1. Mn16AuCr7O32 [P-1]: HSE06 ΔEf -2.00 eV/atom
2. Pr2InGe2 [P4/mbm]: r²SCAN atomic volume 25.4 Å^3/atom [lab value: volume = 24.66 Å³/atom (diffraction)]
3. HfSnO4 [Cmmm]: derived from HSE06, and from the study of doping limits (r2SCAN, against HSE06's band edges) energy difference between the n-type and p-type doping limits 3.93 eV
4. double perovskite lanthanum zinc titanate(111): r2SCAN+rVV10 (remark: perhaps lowered by a distortion) surface energy σ 1.34 J/m²
5. MoRh16Pt7(201) [Cm]: r²SCAN surface energy σ 2.50 J/m²
6. DyCr(BO3)2 [R-3]: r2SCAN+U (remark: 4f moments left out; the magnetic order is undecided) magnetization M 0.30 μB per atom
7. SmPdGa(101) [Pnma]: the study of a molecule's splitting in DFT (r2SCAN, on a path from the gas that only a learned potential relaxed) (remark: on (101)) r2SCAN activation energy for H2S dissociation from the gas phase 0.00 eV
8. Heusler Ni2TiGa(110), spin polarization neglected: PBEsol work function 4.37 eV
9. ErIrO4 [P21/c]: r²SCAN D_calc 9.87 g/cm3, formation energy ΔEcp relative to the most competing phases 11 meV/atom
10. K2Fe4O7 [P-31m]: r2SCAN+U maximum atomic magnetic moment μ_max 3.98 Bohr magnetons, μ0M 0.00 T, energy by which FM order is favored over the best competing order -269 meV per magnetic atom
11. CaMg4Cu2 [P42/mnm]: r²SCAN calculated band-gap energy 0.00 eV
12. yttrium sulfate (Y2(SO4)3) [R-3c]: r²SCAN atomic volume 17.1 Å^3/atom [lab value: Y2(SO4)3 (Pbcn): volume = 15.91 Å³/atom (diffraction)]
13. Sr4LaSe5(001) [I4/mmm]: r²SCAN H adsorption energy (r2SCAN) 0.401 eV, ΔE_ads(CO) at the r²SCAN level -0.38 eV, r²SCAN adsorption energy difference ΔE_H − ΔE_CO 0.79 eV
14. Cd3BeSe4(102) [I-42m]: r2SCAN+rVV10 surface energy σ 0.50 J/m²
15. Cd2Ta2O7 [Fd-3m]: r²SCAN atomic volume 12.8 Å^3/atom [lab value: volume = 12.71 Å³/atom (diffraction)]
16. Cs2LiNbO4 [Cmc21], hydrogen interstitial (H_i): the study of a defect (r2SCAN, against HSE06's band edges) defect formation energy at mid-gap under the most favorable growth conditions 0.93 eV
17. ZrMn6Sn6(0001) [P6/mmm]: RPBE ΔE_ads(CO) at the RPBE level -1.21 eV, ΔE_ads(COOH) at the RPBE level -0.13 eV, RPBE adsorption energy difference (CO minus COOH) -1.07 eV
18. HZO (HfZrO4) [P-1]: HSE06 calculated band-gap energy 5.37 eV
19. La3Pt4In7(20-1) [C2/m]: r²SCAN work function 3.90 eV
20. barium aluminate (BaAl2O4) [P212121]: r²SCAN magnetization M 0.00 μB per atom
21. La3SnO6 [R-3], lanthanum vacancy (V_La): r2SCAN, against HSE06's band edges donor level below the CBM 1.73 eV, acceptor level position above Ev 1.58 eV, deepest defect level measured from the nearest band edge 1.58 eV
22. Sr2CaWO6 [Pmmn]: HSE06 calculated lowest direct bandgap 4.34 eV [lab value: Sr2CaWO6 (P21/c): optical gap = 3.6 eV (at room temperature, from the onset of optical absorption)]
23. Hf2Zn(110) [I4/mmm]: r²SCAN work function 4.27 eV
24. Sc2O [I41/amd], (101) surface: r²SCAN surface energy σ 1.49 J/m²